According to HSE06@PBE, BN2Sb (P-3m1) (+1.5% strain applied along the [0001] axis) has a computed smallest valence-to-conduction band gap at the same k-point of 2.708 eV.

According to AM05, Heusler HfRu2Sn has a density of states within about 0.2 eV of the Fermi energy of 0.115 states/eV per atom, a G_VRH of 121.8 GPa, an E_Hill of 308.3 GPa, a C11 of 376.7 GPa, a C12 of 139.9 GPa and a C44 of 124.2 GPa.

According to r2SCAN meta-GGA, AuInLiSn (F-43m) has a cell volume per atom of 20.4 A^3/atom.

At the DFT-LDA level, Ge3Hf3N8 (P-6) shows an electron effective mass m* of 0.33 mₑ.

At the PET-MAD-S 1.6 (machine-learned potential) level, CCr4Mo4N7 (P3m1) (+2.4% (0001) biaxial strain) shows a strain energy per atom of 21.62 meV/atom and a ⟨σ_∥⟩ (tension positive) of 14.88 GPa.

According to DFT-LDA, AlBN2 (R3m) has a cell volume per atom of 8.0 A^3/atom.

According to DFT (PBEsol), Nb2AsP (Pc) (+0.75% uniaxial strain along [001]) has a longest P–X distance (X = first-shell neighbor) of 2.583 Å and a mean strain normal to the load axis of -0.186 %.

In experiments on AlAs (F-43m), the electron mass is 0.35 m_e (zincblende, X minimum). According to DFT (PBE), AlAs has an electron effective mass m* of 0.32 mₑ.

At the PET-MAD-S 1.6 (machine-learned potential) level, CuZnAs (F-43m) (+2% biaxial strain in the (001) plane) shows a strain energy per atom of 2.076 meV/atom and a ⟨σ_∥⟩ (tension positive) of 0.932 GPa.

In the lab, unstrained In2S3 (beta, I41/amd) shows a highest zone-centre phonon of 368 cm⁻¹ (300 K, Raman). According to PBE+D3(BJ), γ-In2S3 (P-3m1) (+2% biaxial strain in the (0001) plane, other dimensions held) (remark: without LO-TO splitting) has a highest phonon wavenumber at q = 0 (without LO–TO splitting) of 276 cm^-1.

According to HSE06 hybrid DFT, Ba2SnTiO6 (P4/mmm) (at 4 GPa) has a computed smallest valence-to-conduction band gap at the same k-point of 3.404 eV.

At the PW91 level, ordered Cd0.5Zn0.5MnTe2 (R3m) (-0.8% strain applied along the [11-20] axis) shows a hole conductivity effective mass (directional harmonic mean) of 0.205 mₑ and a largest single-site spin moment (m_max) of 4.713 μB.